DFT results

PtSnTe in P213, #198; HSE06 with spin-orbit coupling; theoretical band gap: 0.28 eV
ThHOCl in R-3m, #166; HSE06+D3; theoretical band gap: 5.19 eV
Sc2GaTe in Cmcm; r2SCAN meta-GGA; theoretical band gap: 0.00 eV
ErSiO in R-3m, #166; HSE06 hybrid DFT (remark: 4f levels left out); theoretical band gap: 1.22 eV
BeGeAsP in Cc; DD-r2SCANH with spin-orbit coupling; theoretical band gap: 1.34 eV
BiSc7Al24N32 in Cm, #8, without spin polarization; r2SCANh; theoretical band gap: 1.80 eV
Ba7Ru16VO48 in P31m, #157; HSE06 hybrid DFT; theoretical band gap: 1.48 eV
HgTi(BO3)2 in R-3; r2SCAN meta-GGA; theoretical band gap: 2.55 eV
BaZnO2 (barium zinc oxide) in Cmcm, #63; HSE06 hybrid DFT; theoretical band gap: 3.87 eV
CuGeAsS in Pmn21, #31; HSE06 hybrid DFT; theoretical band gap: 0.91 eV
K3BiSe3 in P213; HSE06 hybrid DFT; theoretical band gap: 2.87 eV
GaS (gallium monosulfide) in R-3m, #166; HSE06 hybrid DFT; theoretical band gap: 2.41 eV [observed: GaS (3-layer polytype, R-3m): band gap = 2.55 eV (film, room-temperature photoluminescence)]